Crystal & Space group & System & Theory & Calculated min. direct gap [eV] & experiment \\
\hline
SrPb4Se4S & Immm & -1% biaxial strain in the (100) plane & AK13 & 1.838 & - \\
C4H7BrINSe2 & Cc & - & LAK & 2.873 & - \\
CsO$_{3}$Cl & R3m & - & HSE06@PBE & 6.869 & - \\
wurtzite GaP & P63mc & at 4 GPa & DD-RSH-CAM & 2.329 & GaP (P63mc): band gap = 2.19 eV (nanostructure, film, 10 K, photoluminescence excitation) \\
Cu$_{2}$GeSeS$_{2}$ & Cc & - & r2SCANh & 0.844 & - \\
KRb5Ag2Br4 & C2/m & uniaxially strained by -0.75% along [100] & RS-DDH & 3.304 & - \\
C$_{3}$H$_{6}$Cl$_{6}$Si$_{3}$ & P-1 & - & DD-RSH-CAM & 8.924 & - \\
C$_{25}$H$_{23}$NO & C2 & - & MGGAC & 2.293 & - \\
rock salt CaO & Fm-3m & - & DFT-PBEsol & 3.899 & smallest direct gap = 6.88 eV (NaCl structure, 2 K, at X) \\
Sr$_{2}$Ca$_{2}$Sb$_{2}$S & I4/mmm & - & DFT-HSE06 & 1.706 & - \\
Na3PS4 & Pmn21 & on the lattice of Na3PSe4 & DFT-HSE06 & 3.605 & unstrained Na3PS4 (P-421c): band gap = 4.05 eV (powder, UV-vis diffuse reflectance) \\
TiClI$_{3}$ & P6$_{3}$mc & - & rev-vdW-DF2 & 1.694 & - \\